DFT results

1. rhombohedral perovskite LaAlO3: r²SCAN0 calculated band gap 6.42 eV [observed: band gap 5.6 eV (single crystal, optical measurement)]
2. Bi3InO6 [R-3]: HSE06 calculated band gap 3.38 eV
3. Sr3AsP2 [P-62m]: r²SCAN+rVV10 calculated band gap 0.68 eV
4. Rb3NbO4 [Pnma, No. 62]: HSE06 calculated band gap 5.14 eV
5. SnVO4 [C2/m, No. 12]: r2SCAN calculated band gap 0.00 eV
6. CuCdAlTe3 [I-42d, No. 122]: HSE06 calculated band gap 1.89 eV
7. Al2MoO6 [P42/mnm, No. 136]: DD-RSH-CAM with spin-orbit coupling calculated band gap 3.05 eV
8. Ba3Lu4O9 [R32, No. 155]: r²SCAN0 calculated band gap 5.76 eV [observed: Ba3Lu4O9 (R3): band gap 5.64 eV (powder, diffuse reflectance)]
9. TeSe5 [C2, No. 5]: HSE06 calculated band gap 1.37 eV
10. Sc2MnH6 [Fm-3m, No. 225]: HSE06 calculated band gap 0.00 eV
11. Sc4In2O9 [P-3c1]: PBE0 calculated band gap 6.20 eV
12. Li4Pd3Cu2 [P-1, No. 2]: r2SCAN calculated band gap 0.00 eV